Computed values

We ran PBE0-1/3 on MgSrAsBr in P4/nmm and found that its calculated minimum direct band gap is 3.551 eV.
When Cd2Mg2CsAs3 in P4mm is calculated with M05-2X, the calculated minimum direct band gap is 3.826 eV.
We ran hybrid DFT (HSE06) on IrAsTe in Pmn21 and found that its calculated minimum direct band gap is 1.909 eV.
We ran hybrid DFT (HSE06) on CuNa5SbAs in R3m and found that its calculated minimum direct band gap is 1.162 eV.
We ran hybrid DFT (HSE06) on Zn4KP2As in P4/mmm and found that its calculated minimum direct band gap is 1.037 eV.
We ran SCAN+rVV10 on Ga3P2As in I-4m2 (on the lattice of Al3P2As) and found that its calculated minimum direct band gap is 1.584 eV.
We ran DFT (r2SCAN) on PbCd2O4 in C2/m and found that its calculated minimum direct band gap is 0.641 eV.
We ran DFT (PBEsol) on AgMgCsO2 in Cmme and found that its calculated minimum direct band gap is 1.486 eV.
We ran hybrid DFT (HSE06) on Al4N3P in Cm and found that its calculated minimum direct band gap is 0.870 eV and its hole effective mass (harmonic mean over directions) is 0.352 m₀.
We ran hybrid DFT (HSE06) on SrGeP2 in I-42d and found that its calculated minimum direct band gap is 2.023 eV.
We ran optB86b-vdW on CdAg2SiS2Se2 in Fmm2 and found that its calculated minimum direct band gap is 0.638 eV.
When Pb7S5SeTe in R3m is calculated with DFT (PBEsol), the calculated minimum direct band gap is 0.267 eV.
When NbCuO3 in C2/m (+2% biaxial strain in the (001) plane, other dimensions held) is calculated with hybrid DFT (HSE06), the calculated minimum direct band gap is 2.350 eV, the energy relative to the unstrained structure is 5.474 meV/atom and the average in-plane stress (tensile positive) is 3.074 GPa. Experimentally, unstrained NbCuO3 (C2/m) has a smallest direct gap of 2.09 eV (powder, diffuse reflectance).
We ran hybrid DFT (HSE06) on SnHgCuAgTe4 in I-4 (at 4 GPa) and found that its calculated minimum direct band gap is 0.476 eV.
When γ-GeTe in Pnma (+1% biaxial strain in the (001) plane) is calculated with rVV10, the calculated minimum direct band gap is 0.746 eV.
When BiLaBa2O6 in C2/m (-3% uniaxial strain along [010]) is calculated with HSE12, the calculated minimum direct band gap is 4.531 eV, the energy relative to the unstrained structure is 6.802 meV/atom and the axial stress under uniaxial loading (tensile positive) is -4.344 GPa. In experiments on unstrained BiLaBa2O6 (C2/m), the band gap is 1.6 eV (optical absorption).
We ran RS-DDH on Ga2Se2S in Cm and found that its calculated minimum direct band gap is 1.859 eV.
When PdRb2OSe in Imm2 (+3.6% shear strain between [010] and [001]) is calculated with LAK, the calculated minimum direct band gap is 1.862 eV.
When AgCuMgSnTe4 in I-4 (-2% uniaxial strain along [001]) is calculated with evGW0@r2SCAN, the calculated minimum direct band gap is 0.656 eV.
When SiSn in P-6m2 is calculated with M06-SX, the calculated minimum direct band gap is 0.704 eV.
When CuK4CsO2Se in P4/mmm (+1.5% uniaxial strain along [001]) is calculated with LDA+U, the calculated minimum direct band gap is 1.429 eV.
When Li3H3I2ClBr3 in Cm (+0.5% biaxial strain in the (001) plane) is calculated with hybrid DFT (HSE06), the calculated minimum direct band gap is 5.248 eV.
When AlGa2BP4 in I-42m is calculated with DFT (r2SCAN), the calculated minimum direct band gap is 1.436 eV.
When RbIn2ClBr2 in I4/mmm (on the lattice of KIn2ClBr2) is calculated with DFT (PBEsol), the calculated minimum direct band gap is 1.373 eV.
We ran hybrid DFT (HSE06) on Ga2S2Te in I41md (+1.5% biaxial strain in the (110) plane) and found that its calculated minimum direct band gap is 3.011 eV.
When Li2RbCsBrCl3 in Cm is calculated with PBEsol+U, the calculated minimum direct band gap is 4.434 eV.
When SnHgAg2S2Se2 in Fmm2 is calculated with PBEsol0, the calculated minimum direct band gap is 1.109 eV.
When Al4GaInN6 in P3m1 is calculated with evGW@r2SCAN, the calculated minimum direct band gap is 3.023 eV.
When Ga4N2PAs in I-4 is calculated with hybrid DFT (HSE06), the calculated minimum direct band gap is 1.911 eV.
We ran hybrid DFT (HSE06) on CaNaCsH4 in I4mm and found that its calculated minimum direct band gap is 3.914 eV.
When HfGeO4 in I41/a (+2.4% uniaxial strain along [100]) is calculated with DFT (PBEsol), the calculated minimum direct band gap is 4.071 eV.
When Zn2Hg2S3Se in R3m is calculated with hybrid DFT (HSE06), the calculated minimum direct band gap is 1.173 eV and the hole effective mass (harmonic mean over directions) is 0.293 m₀.